[HSE06] TiCr2S6 (space group C2/m), -1.5% uniaxial strain along [010]: magnetic moment per atom = 0.50 μB per atom
[r2SCAN] Ba2IrRhSb2F2 (space group P-4m2): cell parameter a = 4.405 Å, c lattice constant = 9.403 Å, mass per unit volume = 7.747 g/cm^3, average nearest-neighbor distance ⟨d_NN⟩ = 2.630 Å
[rev-vdW-DF2+SOC] La2GeBr2 (space group P-3m1): electron effective mass = 0.30 m₀
[PET-MAD-S 1.6 (machine-learned potential)] Al5As4Sb (space group Imm2): softest optical mode frequency at q = 0 (negative if unstable) = 64.17 cm^-1
[r2SCAN] EuPtAl2 (space group R-3m): volume per atom = 21.7 Å3/atom
[optB88-vdW] C20H17ClN2O4 (space group P1), at 4.5 GPa: calculated E_gap = 2.91 eV
[WC] Mn2AlZn (space group P4/mmm): magnetic moment per atom = 1.34 μB per atom
[CHGNet 0.3.0 (machine-learned potential)] Sc2MnCuSi4 (space group Amm2), +1.2% biaxial strain in the (001) plane: E_strain = 2.550 meV/atom, ⟨σ_∥⟩ (tension positive) = 2.351 GPa
[MS0] UAs2O6 (space group P-3m1) (remark: doubtful): direction-averaged hole mass m_h (harmonic mean) = 1.470 m₀
[PBEsol] AlB4N5 (space group I-4m2) (remark: without LO-TO splitting): highest phonon wavenumber at q = 0 (without LO–TO splitting) = 1189 cm^-1
[HSE06] In6S7 (hexaindium heptasulfide) (space group P2_1/m), -2.25% biaxial strain in the (010) plane, other dimensions held: calculated E_gap = 0.56 eV [measured: unstrained In6S7 (P21/m): band gap 0.64 eV (single crystal, electrical conductivity and Hall coefficient against temperature)]
[AM05] MnPt4Ni4 (space group I4/mmm) (remark: doubtful: it includes the strain energy of another functional's geometry): ΔE_f = -0.11 eV atom⁻¹
[SCAN] KSeO4 (space group P-1), +0.75% uniaxial strain along [100]: calculated E_g^dir = 4.071 eV
[r2SCAN+rVV10] SnTiS3Te (space group P3m1): ΔE_f = -0.85 eV atom⁻¹
[SevenNet-l3i5 (machine-learned potential)] hcp lutetium, +1.5% uniaxial strain along [11-20] (remark: without LO-TO splitting): highest phonon wavenumber at q = 0 (without LO–TO splitting) = 95 cm^-1
[HISS] CaCuO2 (space group Cmmm), -3% biaxial strain in the (010) plane: E_strain = 21.61 meV/atom, ⟨σ_∥⟩ (tension positive) = -10.43 GPa